Calculated properties

hexagonal C7 Mo6 W1 [P-6m2] was studied in DFT (PBE), where its volume equals 10.4 A^3/atom. Within DFT (PBE), baddeleyite-type TiO2 [P21/c] (+0.8% biaxial strain in the (001) plane) is found to have a volume of 10.1 A^3/atom. Measurements on unstrained TiO2 (P21/c) find a volume of 8.68 Å³/atom (diffraction). monoclinic Al8 C3 Si3 [Cm] (under biaxial strain of +1% in the (001) plane) was studied in MACE-MPA-0 (machine-learned potential), where its volume equals 15.1 A^3/atom. tetragonal Ge2 La1 O8 Ta1 [I-4m2] was studied in SevenNet-l3i5 (machine-learned potential), where its volume equals 13.0 A^3/atom. trigonal Pt2 S3 Tl1 [P-3m1] (under biaxial strain of -1.5% in the (0001) plane) was studied in DFT (PBE), where its volume equals 23.2 A^3/atom. Within DFT (r2SCAN), monoclinic Al3 B3 N8 Sc2 [Pm] is found to have a volume of 9.5 A^3/atom. WO2 [Cmcm] was studied in DFT (PBE), where its volume equals 9.8 A^3/atom. When WO2 (P21/c) is measured, the volume is 11.09 Å³/atom (diffraction). monoclinic Cd3 Hg1 S4 [Cm] was studied in Stillinger-Weber (force field), where its volume equals 24.9 A^3/atom.